Computed values

## Mo3Rh5 in No. 38
r2SCAN-L results
DOS near EF (about ±0.4 eV): 0.832 states/eV per atom

## W3S8O in Cmmm
r2SCAN+SOC results
DOS near EF (about ±0.4 eV): 0.474 states/eV per atom

## Nb10CrRe in No. 139
LDA results
DOS near EF (about ±0.4 eV): 1.113 states/eV per atom

## Ti4WV3C4 in No. 160
SG4 results
DOS near EF (about ±0.4 eV): 0.849 states/eV per atom

## CrAu4 in No. 12, +4.5% (001) biaxial strain
HISS results
DOS near EF (about ±0.4 eV): 0.273 states/eV per atom
max. atomic spin moment ms: 4.231 μ_B
E(ε) − E(0): 26.91 meV atom⁻¹
mean in-plane normal stress in the tension-positive convention: 4.287 GPa
measured: unstrained CrAu4 (Au4X structure, I4/m): ordered moment = 3.2 μB (for Cr, literature magnetic measurement)

## Mn2FeNi9 in No. 164
HSE results
DOS near EF (about ±0.4 eV): 0.217 states/eV per atom
DOS spin polarization near EF: -3.40 %
max. atomic spin moment ms: 3.940 μ_B

## Ti4Co7Ni in No. 10, at 5 GPa
optB86b-vdW results
DOS near EF (about ±0.4 eV): 1.370 states/eV per atom

## HfTa5C6 in No. 164
optB88-vdW results
DOS near EF (about ±0.4 eV): 0.297 states/eV per atom

## LaCeY6Ag4 in No. 139
GGA-PBEsol results
remark: doubtful: the average over energy may be far from the value at the Fermi level itself, and can even change the other way
DOS near EF (about ±0.4 eV): 1.469 states/eV per atom

## WNb3Se4Te4 in No. 156
HSE results
DOS near EF (about ±0.4 eV): 0.527 states/eV per atom

## TaVIr2O8 in Immm, +1% biaxial strain in the (001) plane, other dimensions held
GGA-PBEsol results
DOS near EF (about ±0.4 eV): 0.407 states/eV per atom
DOS spin polarization near EF: 30.32 %
max. atomic spin moment ms: 0.909 μ_B
E(ε) − E(0): 4.771 meV atom⁻¹
mean in-plane normal stress in the tension-positive convention: 6.888 GPa

## MoPtO4 in I41md
GGA-PBEsol results
DOS near EF (about ±0.4 eV): 0.581 states/eV per atom
Hill-averaged shear modulus GH: 60.69 GPa
aggregate Young's modulus Y (VRH): 167.1 GPa
elastic stiffness constant C11: 365.5 GPa
elastic stiffness constant C12: 56.33 GPa
elastic stiffness constant C13: 200.8 GPa

## ZrNbWN3 in No. 164
r2SCAN+rVV10 results
DOS near EF (about ±0.4 eV): 0.366 states/eV per atom

## Co2Pt8ZnCd in No. 139
WC results
DOS near EF (about ±0.4 eV): 0.853 states/eV per atom
DOS spin polarization near EF: -27.38 %
max. atomic spin moment ms: 2.013 μ_B

## TiZr3SeTe7 in Pm
HSE06+D3(BJ) results
DOS near EF (about ±0.4 eV): 0.230 states/eV per atom

## TaSnSe4 in No. 10
LDA results
DOS near EF (about ±0.4 eV): 0.369 states/eV per atom

## Ti6HfTa2In3 in No. 65
r²SCAN results
DOS near EF (about ±0.4 eV): 1.054 states/eV per atom

## Ca2YLuCo4Ge4 in No. 12
GGA-PBEsol results
DOS near EF (about ±0.4 eV): 0.784 states/eV per atom
frequency of the highest optical mode at Γ in the computed cell: 255.3 cm⁻¹

## CrMoSi4C6 in No. 156
TPSS results
DOS near EF (about ±0.4 eV): 0.219 states/eV per atom
DOS spin polarization near EF: 15.08 %
max. atomic spin moment ms: 1.806 μ_B

## Zr2Te4SeS in No. 6
HSE12s results
DOS near EF (about ±0.4 eV): 0.125 states/eV per atom

## Au3Cu2 in C2/m
r2SCAN+SOC results
DOS near EF (about ±0.4 eV): 0.283 states/eV per atom

## BaZnGe in P4/nmm
HSE12+SOC results
DOS near EF (about ±0.4 eV): 0.126 states/eV per atom

## Ga2AlInN2As2 in No. 6
optB88-vdW results
DOS near EF (about ±0.4 eV): 0.032 states/eV per atom

## LaCoPtAs2 in No. 119
TM results
DOS near EF (about ±0.4 eV): 0.535 states/eV per atom
DOS spin polarization near EF: -11.77 %
max. atomic spin moment ms: 1.315 μ_B

## AuCu4In2Sn in No. 25
GGA-PBEsol results
DOS near EF (about ±0.4 eV): 0.376 states/eV per atom
frequency of the highest optical mode at Γ in the computed cell: 253.9 cm⁻¹

## CoAlGe in No. 129
r2SCAN+rVV10 results
DOS near EF (about ±0.4 eV): 0.356 states/eV per atom
DOS spin polarization near EF: 20.21 %
max. atomic spin moment ms: 0.649 μ_B

## LuCoC2 in Amm2
LDA results
DOS near EF (about ±0.4 eV): 0.425 states/eV per atom

## dimolybdenum nitride in No. 59
HSE results
DOS near EF (about ±0.4 eV): 0.290 states/eV per atom

## Ga5AlN4P2 in No. 156
HISS results
DOS near EF (about ±0.4 eV): 0.019 states/eV per atom

## Ag3Mg2BiO6 in No. 12, fixed Na3Mg2BiO6 cell
r2SCAN-L results
DOS near EF (about ±0.4 eV): 0.215 states/eV per atom

## Ni6In5Sn in No. 155, [0001], [1-100] shear strain component = +0.75%
r2SCAN+rVV10 results
DOS near EF (about ±0.4 eV): 0.498 states/eV per atom
E(ε) − E(0): 0.148 meV atom⁻¹
shearing stress: 0.376 GPa

## Pt5S3Se5Te2 in No. 156, at 2 GPa
LDA (VWN) results
DOS near EF (about ±0.4 eV): 0.310 states/eV per atom